Simulation summary

| compound | space group | theory | remark | cell volume per atom [Å^3/atom] | observed |
|---|---|---|---|---|---|
| Ca2In2Se5 | P-3m1 | rev-vdW-DF2 | - | 29 | - |
| trigonal Ti2Mo2Se5Te3 | P3m1 | vdW-DF-cx | - | 23 | - |
| trigonal Mg2ZnP2 | P3m1 | PET-OMAD-S (machine-learned potential) | - | 18 | - |
| cubic ordered Sn0.5Ge0.5 | F-43m | GFN1-xTB (tight binding) | - | 28 | - |
| gamma-Ge3N4 | - | PET-OMat-S (machine-learned potential) | - | 10 | - |
| HfTiGe2O8 | I-4 | BEEF-vdW | - | 10 | - |
| tetragonal PtCu3 | I4/mmm | PBEsol | - | 12 | - |
| orthorhombic In2B3P5 | Imm2 | PET-OMAD-S (machine-learned potential) | - | 16 | - |
| monoclinic NaLa2RuO6 | C2/m | SevenNet-l3i5 (machine-learned potential) | not the ground state | 14 | NaLa2RuO6 (P21/c): volume = 13.24 Å³/atom (diffraction) |
| InGa2AlSb4 | I-4 | r²SCAN | - | 31 | - |
| monoclinic InB3N4 | Cm | PBEsol | - | 9 | - |
| tetragonal Cu2CdSnTe4 | I-42m | r²SCAN | - | 30 | - |